formula & space group & system & method & remark & result & measured \\
\hline
sodium ferrate(VI) & Cmcm & -2.4% biaxial strain in the (001) plane & HSE06 & - & total magnetic moment per atom 0.29 Bohr magnetons per atom & - \\
AlTaO4 & C2/m & -2.25% uniaxial strain along [010], other dimensions held & PET-MAD-S 1.6 (machine-learned potential) & - & strain energy 7.056 meV per atom; uniaxial stress σ (positive in tension) -8.779 GPa & - \\
M'-YTaO4 & P2/c & at 5 GPa & PBE & - & cell length a 5.111 Å; unit cell dimension b 5.424 Å; c-axis length 5.298 Å; density 7.598 g cm⁻³; average distance from each atom to its closest neighbor 1.981 Å; shortest center-to-vertex distance in the Ta coordination polyhedron 1.879 Å & YTaO4 (M' monoclinic, P2/c): a = 5.295, b = 5.46, c = 5.108 Å (300 K, P2/a setting, powder XRD, on the paper's own axes), density 7.55 g/cm³ (lightly doped phosphor) \\
WSb & P6₃/mmc & - & PBEsol & doubtful & average distance from each atom to its closest neighbor 2.699 Å; mean bond length between the W site and its 8 nearest neighbours 2.762 Å & - \\
NaLiGa₂Se₄ & C222₁ & - & r2SCAN+D3(BJ)-ATM & - & calculated direct band gap 2.462 eV & - \\
ZrTiN₂ & P4/mmm & - & PBE & - & formation energy -1.66 eV per atom & - \\
zincblende aluminum monophosphide & - & - & GFN1-xTB (tight binding) & - & V/N 21.5 Å³ per atom & - \\
Sr2PbSnO6 & C2/m & - & PBE & - & mean bond length between the Pb site and its 6 nearest neighbours 2.204 Å & - \\
Sc4COCl4 & - & sheet, +1.5% biaxial strain in its plane & PET-MAD-S 1.6 (machine-learned potential) & - & strain energy 4.309 meV per atom; average in-plane stress (tensile positive) 2.274 N/m & - \\
cubic BaFeO₃ & - & spins ferromagnetic & PBE & - & cell length a 3.967 Å; density 6.416 g cm⁻³; average distance from each atom to its closest neighbor 2.148 Å & BaFeO3 (cubic perovskite, Pm-3m): a = 3.97 Å (powder); BaFeO3 (perovskite type): density 6.303 g/cm³ (X-ray cell volume) \\
2H-tungsten(IV) selenide & - & at 2 GPa & LDA & without LO-TO splitting & highest optical phonon frequency at Γ 310 cm-1 & WSe2 (P63/mmc) at ambient pressure: highest zone-centre phonon 310 cm⁻¹ (resonant Raman scattering) \\
Ge₂BiSbTe₅ & R3m & at 3 GPa & rev-vdW-DF2 & - & V/N 29.1 Å³ per atom & - \\
Al₆Sb₅As & Pm & +1.5% uniaxial strain along [100] & r2SCAN & - & calculated direct band gap 1.024 eV & - \\
body-centered cubic titanium & - & - & spline MEAM (force field) & - & V/N 17.5 Å³ per atom & volume 17.68 Å³/atom (298 K, diffraction) \\
InGa₃P₄ & R3m & -1.5% biaxial strain in the (0001) plane & PBEsol & without LO-TO splitting & highest optical phonon frequency at Γ 384 cm-1 & - \\
Nb₃MoO₆ & R3 & +1% biaxial strain in the (0001) plane & PBEsol & - & average DOS within approximately ±0.2 eV of the Fermi level 0.677 states/eV per atom; strain energy 2.086 meV per atom; average in-plane stress (σxx + σyy)/2 (tensile > 0) 3.083 GPa & - \\